Hf4Se7Te (P3m1), As_{Se} (site 6 of 7), 1/21 substitution
functional: N12
average DOS within approximately ±0.4 eV of the Fermi level: 0.208 states/eV per atom

SrKSb (P63/mmc)
functional: DFT (r2SCAN)
a-axis lattice constant: 5.831 Å
length of lattice vector c: 7.192 Å

Mo2TaTi (P4/mmm)
functional: DFT (PBEsol)
average DOS within approximately ±0.4 eV of the Fermi level: 1.165 states/eV per atom

ZrTiNb2N4 (P3m1)
functional: r²SCAN+D3(BJ)-ATM
average DOS within approximately ±0.2 eV of the Fermi level: 0.330 states/eV per atom

Nb2ScYO8 (I-4)
functional: SevenNet-l3i5 (machine-learned potential)
highest Γ-point phonon frequency of the simulation cell: 755.7 cm-1
formation energy referenced to the I41/a phases of YNbO4 and ScNbO4: 10.92 meV atom⁻¹

AlSc5N6(010) surface (Cmmm), 6.6 Å thick film
functional: hybrid DFT (HSE06)
CBM depth below vacuum: 2.15 eV

LaIrGeN, (100) film, about 10 Å thick (on the ordered crystal's own axes), with Co for the outermost Ir
functional: hybrid DFT (HSE06)
calculated E_gap: 0.00 eV

3R-MoS2 (R3m), vanadium replacing Mo, 1/12 substitution
functional: DFT (r2SCAN)
remark: doubtful: it includes the strain energy of another functional's geometry
energy of substitution: -0.01 eV

defect chalcopyrite Ga2ZnSe4
functional: hybrid DFT (HSE06)
calculated widest gap in the density of states around EF: 2.489 eV
calculated energy of the lowest unoccupied state relative to the highest occupied state: 2.489 eV
observed: band gap 2.47 eV (powder, 295 K, diffuse reflectance)

AgAu3(11-20) surface (P-6m2), 8.6 Å thick film
functional: DFT (PBEsol)
average DOS within approximately ±0.2 eV of the Fermi level: 0.344 states/eV per atom

InSc2S(11-20) surface (R-3m), 3.5 Å thick film
functional: DFT (r2SCAN)
average distance from each atom to its closest neighbor: 2.594 Å
slab thickness between the outermost nuclei: 2.057 Å
minimum interatomic distance: 2.515 Å

Al4GaInSb6 (P1), neutral V_{Sb} (site 5 of 6), 24-atom simulation cell, with respect to the elemental phases
functional: DFT (r2SCAN)
E_f: 3.23 eV

Co2La2Mg (P4/mbm)
functional: DFT (r2SCAN)
average DOS within approximately ±0.2 eV of the Fermi level: 0.972 states/eV per atom

Sn2ZrHfS8 (I-4m2)
functional: PET-MAD-S 1.6 (machine-learned potential)
V/N: 23.8 Å^3/atom

OsFrF6 (R-3), neutral V_{F}, 24 atoms/cell
functional: DD-r²SCANH
calculated widest gap in the density of states around EF: 5.636 eV
calculated energy of the lowest unoccupied state relative to the highest occupied state: 5.636 eV
net spin magnetization integrated over the cell: 10 Bohr magnetons
largest atomic spin magnetic moment: 2.301 Bohr magnetons

Ag2GeS2Te(010) surface (Imm2), 17.8 Å thick film
functional: DFT (r2SCAN)
CBM depth below vacuum: 4.69 eV